Simulation summary

[DFT (r2SCAN)] Cs1 H2 I4 K1 [I422, no. 97], at a pressure of 1 GPa: min. optical phonon freq. at Γ (imag. as negative) = 18.13 cm^-1
[DFT (LDA)] Nb6AlGa [Pm-3]: average DOS within approximately ±0.2 eV of the Fermi level = 1.450 states/eV per atom
[DFT-PBEsol] Ca1 Cd5 [P6/mmm, no. 191]: computed VBM–CBM gap = 0.0 eV
[hybrid DFT (HSE06)] Mo1 Nb2 P5 Ta2 [P6̄m2, no. 187]: average DOS within approximately ±0.2 eV of the Fermi level = 0.204 states/eV per atom
[HSE06+BSE] Ge1 O6 Te1 Zn1 [P312, no. 149]: refractive index at λ = 589 nm from the Bethe–Salpeter equation = 2.009
[OFR2] Zr3ScAg4 [I4mm]: V/N = 20 Å3/atom
[DFT-PBEsol] Ag2 Pb2 S3 [C2/m, no. 12], lattice parameters set to Na₂Pb₂S₃ values (remark: without LO-TO splitting): ω_max(Γ) = 231 cm^-1
[DFT (r2SCAN)] Hg4 Mg1 S5 [R3m, no. 160] (remark: doubtful: the gap is so narrow that the bands may be inverted): directional harmonic mean hole mass ⟨1/mh*⟩⁻¹ = 0.109 m_0
[hybrid DFT (HSE06)] Cd2HgZnSTe3 [Amm2]: computed VBM–CBM gap = 0.6 eV
[DFT (r2SCAN)] N2 V1 Zr1 [Pmma, no. 51]: total magnetic moment per atom = 0.3 Bohr magnetons per atom
[r²SCAN+D3(BJ)] Ag1 K3 O2 [Ibam, no. 72]: orientationally averaged electronic relative permittivity εr,∞ = 3.413, zero-frequency electronic refractive index (directional average) = 1.848
[DFT-PBEsol] rhombohedral BaTiO3 [R3m] (remark: without LO-TO splitting): ω_max(Γ) = 513 cm^-1; vs measured: highest zone-centre phonon = 522 cm⁻¹ (single crystal, Raman scattering)
[MACE-MPA-0 (machine-learned potential)] Ba10 Ca1 La1 [I4/mmm, no. 139]: min. optical phonon freq. at Γ (imag. as negative) = 27.79 cm^-1
[DFT (r2SCAN)] Ga1 In4 P1 Sb4 [R3m, no. 160]: min. optical phonon freq. at Γ (imag. as negative) = 27.99 cm^-1
[DFT-PBEsol] TiSi3C4 [P-4m2], at 16 GPa (remark: doubtful: two programs disagree under PBEsol): mean κ_lat (T = 300 K) = 109.0 W/mK, κph(300 K) perpendicular to the c axis = 143.1 W/mK, κl,avg (300 K, no isotope scattering) = 121.4 W/mK
[DFT (r2SCAN)] Cd3 Mg1 S3 Se1 [Pm, no. 6]: a = 6.772 Å, b-axis length = 4.171 Å, lattice parameter c = 7.226 Å, mass density = 4.367 g/cm³, average nearest-neighbor distance = 2.517 Å, ∠(a, c) of the conventional cell = 90.00 deg
[rSCAN] Ag1 Li1 S1 [F4̄3m, no. 216], lattice parameters set to LiAgSe values: computed minimum direct band gap = 0.787 eV
[DFT (r2SCAN)] Cd1 Sb2 [I4₁22, no. 98]: V/N = 32 Å3/atom
[r²SCAN+rVV10] Re2 S1 Se1 Te2 [R3m, no. 160]: total magnetic moment per atom = 0.3 Bohr magnetons per atom
[DFT-PBEsol] Nb2 Ni1 Pt1 [P4/mmm, no. 123]: in-plane ρ0 × λ (⊥ c) = 7.468 10⁻¹⁶ Ω m², bulk resistivity × MFP, c direction = 7.444 10⁻¹⁶ Ω m², νH = 0.324
[DFT-PBEsol] Ba1 Se4 Sn2 Sr1 [P2/m, no. 10]: min. optical phonon freq. at Γ (imag. as negative) = 23.11 cm^-1
[SevenNet-l3i5+D3(BJ) (machine-learned potential)] Au2 La2 O1 S5 [P1, no. 1]: V/N = 22 Å3/atom
[PET-OMAD-S (machine-learned potential)] Bi1 K1 Na2 O4 [I4̄2m, no. 121]: min. optical phonon freq. at Γ (imag. as negative) = 101.3 cm^-1
[BLYP] Al2 Hf1 Mg1 O6 [R3, no. 146]: me* = 0.59 m_0
[DFT-PBEsol] Ir2 P2 Sr1 [P3₂21, no. 154]: E_f = -0.9 eV per atom
[PET-OMat-S+D3(BJ) (machine-learned potential)] Ga1 In1 Se2 [P3m1, no. 156], +1.5% [112̄0]/[0001] shear strain (remark: without LO-TO splitting): ω_max(Γ) = 261 cm^-1
[DFT-PBEsol] SrPtAs2 [P2/m]: E_f = -0.8 eV per atom
[DFT (LDA)] Mg1 Sn1 Te1 [F4̄3m, no. 216]: average DOS within approximately ±0.2 eV of the Fermi level = 0.481 states/eV per atom, average vF = 4.997 10⁵ m/s
[TASK] Al2 N1 P1 [P4̄m2, no. 115], uniaxial strain ∥ [100]: -2.4%, transverse dimensions constant (remark: doubtful: the average over energy may be far from the value at the Fermi level itself, and can even change the other way): average DOS within approximately ±0.2 eV of the Fermi level = 0.057 states/eV per atom
[DFT-PBEsol] Au4 Ti1 [I4/m, no. 87]: E_f = -0.3 eV per atom
[DFT-PBEsol] SrRuGa [P4/nmm]: computed VBM–CBM gap = 0.0 eV
[DFT (LDA)] Ca1 Cs1 P1 [P4/nmm, no. 129], at a pressure of 8 GPa (remark: without LO-TO splitting): ω_max(Γ) = 322 cm^-1